RuNiAl2 [P4/mmm] | PET-OMat-S (machine-learned potential) | ΔHf: -0.7 eV per atom
NbAsP [C2/m], (100) surface, 7.9 Å film | r2SCAN meta-GGA | E_surf: 2.2 J/m^2
TiSnSSe3 [Cm], sheet, 1 layer | PBE+D3(BJ) | calculated band gap: 0.0 eV
TaMoSe4 [P-6m2], Cl substituting for Se (next to 3 Mo), 1 in 16 | PET-OMat-S (machine-learned potential) (remark: doubtful: it includes the strain energy of another functional's geometry) | substitution energy E_sub: 0.3 eV
Cd6SSe5 [P3m1], neutral S-on-Se antisite defect (S_Se) (site 4 of 5), 36-atom host supercell, chemical potentials taken from the elemental phases | PW91 (remark: doubtful: it includes the strain energy of another functional's geometry) | energy of formation: 0.0 eV
LuOF [R-3m] | PBEsol+D3(BJ) | mean atomic volume: 12 A^3/atom
In4GaSb5 [I-4m2], (100) surface, 9.3 Å film | MACE-MPA-0 (machine-learned potential) | E_surf: 0.4 J/m^2
WTiIr2O8 [Immm], (010)-oriented surface, 9.7-Å-thick slab | PBEsol+U (remark: doubtful: it includes the strain energy of another functional's geometry) | E_surf: 1.6 J/m^2
Pt4Se7Te, isolated sheet | DFT (PBE) (remark: doubtful) | ionisation energy: 5.0 eV
Ga3AlAs4 [Pmm2], neutral vacancy on the As sublattice (V_As) (next to 4 Ga), 32-site supercell | RPBE (remark: doubtful) | total spin magnetic moment of the cell: 0.284 μ_B | highest spin moment of any atom: 0.021 μ_B
hexagonal diamond Si [P63/mmc], (10-10) surface, 16.7 Å film, hydrogen-capped | PBE0@PBE (remark: doubtful: differences from other cells or methods may come from unequal k-meshes, smearings or other settings) | calculated band gap: 2.0 eV; vs experimental value: bulk Si (4-layer polytype, P63/mmc): band gap = 1.2 eV (optical transmission)
ZnSe, thin film exposing the (110) face, thickness ~12 Å, S replacing the outermost Se atoms | HSE06 hybrid DFT | electron affinity (EA): 3.7 eV
FeCl3, isolated sheet | MACE-MPA-0 (machine-learned potential) (remark: not the ground state) | ΔHf: -0.8 eV per atom
ZnBi2O6 [Pmn21] | MACE-MPA-0 (machine-learned potential) | incompressibility: 79 GPa
Sc4GaAl3N8 [Pm], neutral vacancy on the Al sublattice (V_Al) (site 1 of 3), 32-atom host supercell, chemical potentials taken from the elemental phases | RPBE (remark: doubtful: it includes the strain energy of another functional's geometry) | energy of formation: 6.7 eV
WP2 [C2/m], (100)-oriented surface, 3.7-Å-thick slab | DFT (PBEsol) (remark: doubtful) | near-Fermi-level density of states (DOS, window half-width ≈ 0.2 eV): 0.396 states/eV per atom
SnGeSi2O8 [Pm] | DFT (PBE) | ΔHf: -1.9 eV per atom
3C-SiC [F-43m], P-on-Si substitution (P_Si), 1/27 substitution | DFT (PBEsol) (remark: doubtful) | total spin magnetic moment of the cell: 0.148 μ_B | highest spin moment of any atom: 0.001 μ_B
ScGaAlInO6 [R3], Cd-on-Al substitution (Cd_Al), 1/4 substitution | DFT-LDA | a-axis length: 5.160 Å | lattice parameter c: 13.76 Å | ⟨dNN⟩ (dopant site, 6-fold coordination): 2.179 Å | volume change per atom: 3.010 %
TaNbRu2 [P4/mmm] | DFT (PBE) | near-Fermi-level density of states (DOS, window half-width ≈ 0.2 eV): 0.895 states/eV per atom | Fermi-surface average of vF: 3.712 10⁵ m/s
SnPtS2Se2 [C2/m], isolated sheet, 2 ML | DFT-LDA | direction-averaged hole mass mh (harmonic mean): 0.346 m₀
Al2PAs [Pmn21] | DFT (PBEsol) (remark: doubtful) | effective mass of electrons: 0.31 m₀
BiTaSe4 [Cm], isolated sheet, 1L | PBE+D3(BJ) | ΔHf: -0.3 eV per atom
InGa2Al3As2P4 [P1], neutral vacancy on the Al sublattice (V_Al) (site 3 of 3), 36-atom host supercell, chemical potentials taken from the elemental phases | DFT (PBEsol) | energy of formation: 4.3 eV
TiTaAl2 [C2/m], neutral vacancy on the Ti sublattice (V_Ti) (next to 8 Al, 2 Ta and 2 Ti), 36-site supercell | DFT (PBE) | near-Fermi-level density of states (DOS, window half-width ≈ 0.4 eV): 0.642 states/eV per atom
Ba4Se3S [Pm-3m] | PBEsol+D3 | effective mass of electrons: 0.38 m₀
SiGeO4 [P63mc] | rSCAN (remark: doubtful: it includes the strain energy of another functional's geometry) | mixing energy relative to SiO2 and GeO2 in the P63/mmc structure: 6.330 meV/atom
Ca6N2AsP [Pmn21] | PET-MAD-S 1.6 (machine-learned potential) | arithmetic mean of the Voigt and Reuss shear moduli: 42.32 GPa | modulus of elasticity (Hill average): 103.8 GPa | largest normal-mode wavenumber at the simulation cell's Brillouin-zone center: 501.1 1/cm | mixing energy relative to Ca3NAs and Ca3NP in the Pnma structure: 2.676 meV/atom | νH: 0.226 | longitudinal acoustic velocity (polycrystalline average): 6.366 km/s
Cr2C [P-3m1] | DFT (PBEsol) | near-Fermi-level density of states (DOS, window half-width ≈ 0.2 eV): 0.720 states/eV per atom | Fermi-surface average of vF: 3.807 10⁵ m/s
GaAl4P5 [I-4m2] | DFT (PBE) | transverse elastic wave velocity in the polycrystal: 4.255 km/s | θD^el: 511.1 K
Sc2AlN3 [Immm], (001)-oriented surface, 13.7-Å-thick slab | DFT (PBE) | E_surf: 2.6 J/m^2
MnP-type NiSi [Pnma], (001) surface, 8.3 Å film | DFT (PBE) | work function φ: 4.5 eV; vs experimental value: NiSi (Pnma): work function = 4.82 eV